We ran DFT-r2SCAN on Al5Cu3NiRh (P4mm, No. 99) (+1% isotropic strain within the (100) plane) and found that its volume is 13 Å^3/atom.
When MnPb4Se4Te (I-4, No. 82) is calculated with PET-OMat-S (machine-learned potential), the volume is 31 Å^3/atom.
We ran r2SCAN+D3(BJ) on A7 phosphorus and found that its volume is 15 Å^3/atom. When P (Cmce) is measured, the volume is 19.03 Å³/atom (293 K, diffraction).
When Co9Ta2Ti (R3m, No. 160) is calculated with DFT-PBEsol, the volume is 11 Å^3/atom.